Computed values

## TiAuAl (space group F-43m), Ta substituting for Ti, 1 in 8
SCAN+rVV10 results
computed maximum bandgap in the neighbourhood of the Fermi energy: 0.860 eV
computed E_gap (HOMO-LUMO): 0.000 eV

## triclinic Cu4P4As3N5 (space group P1)
PET-MAD-S 1.6 (machine-learned potential) results
volume: 13.8 Å3/atom

## monoclinic WP4 (space group C2/c)
DFT (PBEsol) results
bulk modulus: 154 GPa

## monoclinic Ba3In2Ge4 (space group C2/m), germanium-site gallium (next to 3 In), 1 in every 12 substituted
DFT (r2SCAN) results
lattice parameter a: 13.27 Å
cell length b: 4.490 Å
c lattice constant: 9.478 Å
average bond length at the dopant site (3 nearest neighbors): 2.755 Å
per-atom volume change ΔV/V_0: 0.089 %

## tetragonal Hf2Nb2Zn (space group I4/mmm), (110) face, 9.4 Å thin film
DFT (LDA) results
electron work function: 4.64 eV

## tetragonal Ga2GeTe (space group I-42d)
hybrid DFT (HSE06) results
effective mass of electrons: 0.05 m_0

## triclinic Ta2WCN2 (space group P1), nitrogen-site oxygen (site 2 of 2), 1 in every 12 substituted
DFT (PBEsol) results
remark: doubtful: it relaxed to a cell whose proportions differ from the given one's by over 8%
density of electronic states g(E) within roughly 0.4 eV on either side of the Fermi level: 0.203 states/eV per atom

## Ga3Al5As8 (space group Cm), neutral As vacancy (site 6 of 6), 32-atom cell
DFT (LDA) results
remark: doubtful: the moment doesn't fit the electron count, so bands are partly filled on this k-mesh
net spin magnetic moment per cell: 0.524 μ_B
maximum local spin moment: 0.040 μ_B

## In2Ga3P5 (space group I-4m2), (100) surface, 5.9 Å film
DFT (PBEsol) results
EA: 4.94 eV

## rhombohedral Ge3Te4 (space group R-3m), free-standing 2D crystal, 1L
BEEF-vdW results
electron work function: 5.13 eV

## hexagonal CrB2 (space group P63/mmc), neutral missing chromium atom, in the chromium-rich limit, using a cell of 48 atoms
hybrid DFT (HSE06) results
remark: doubtful: it includes the strain energy of another functional's geometry
formation enthalpy: 2.69 eV

## trigonal TaPt2S3Se3 (space group P3m1), neutral oxygen in an interstitial position, pure-element reservoirs, 36-atom supercell
optB88-vdW results
remark: doubtful: it includes the strain energy of another functional's geometry
formation enthalpy: -1.18 eV

## tetragonal LaFeSi (space group P4/nmm)
DFT (PBEsol) results
lattice parameter a: 4.048 Å
c lattice constant: 7.025 Å
density: 6.428 g/cm3
mean nearest-neighbour (NN) spacing: 2.531 Å
average distance between La and its 10 nearest neighbours: 3.121 Å
experimental value: a = 4.11, c = 7.16 Å (tetragonal layered 111-type, powder X-ray diffraction)

## monoclinic VSn2PtS8 (space group Cm), free-standing 2D crystal, 1L
r2SCAN+D3(BJ) results
remark: doubtful
ionisation energy: 6.16 eV

## rhombohedral Ni3C, nickel-site beryllium, 1 in every 24 substituted
SevenNet-0 (machine-learned potential) results
energy of substitution: 0.02 eV

## rhombohedral Co2AgSn4 (space group R-3m), (10-11) face, 10.7 Å thin film
HISS results
density of electronic states g(E) within roughly 0.2 eV on either side of the Fermi level: 0.470 states/eV per atom